* ZrNaRbF$_6$ (No. 216): r2SCAN0 computed E$_g$ (direct) 10.69 eV, calculated density 3.31 g/cm³, decomposition energy (negative if stable) 28 meV per atom
* Pb$_2$CaF$_6$ (No. 139): HSE06 computed E$_g$ (direct) 6.09 eV
* MgLu$_2$S$_4$ thiospinel: HSE06 computed E$_g$ (direct) 2.86 eV
* Li2CdSiS4 (Pmn21): HSE06 computed E$_g$ (direct) 3.89 eV [experiment: band gap 3.76 eV]
* BaCoF4 (I41/a): r2SCAN+U computed E$_g$ (direct) 4.57 eV
* S$_8$O (No. 2): HSE06 computed E$_g$ (direct) 3.01 eV
* MgBaTe$_2$ (No. 62): HSE06 computed E$_g$ (direct) 2.34 eV
* CrCs$_2$Cl$_6$ (No. 139): r2SCAN+U computed E$_g$ (direct) 0.30 eV
* CoBO$_3$ (No. 182), no spin: r2SCAN+U computed E$_g$ (direct) 1.83 eV
* Be$_2$FeSrH$_8$ (No. 164): HSE06 computed E$_g$ (direct) 3.85 eV
* ScCuP$_2$Se$_6$ (No. 163): HSE06 computed E$_g$ (direct) 1.96 eV
* cotunnite SrF$_2$: r2SCAN0 computed E$_g$ (direct) 10.82 eV, calculated density 4.80 g/cm³, decomposition energy (negative if stable) 31 meV per atom [experiment: SrF2 (Fm-3m): density 4.24 g/cm³ (293 K)]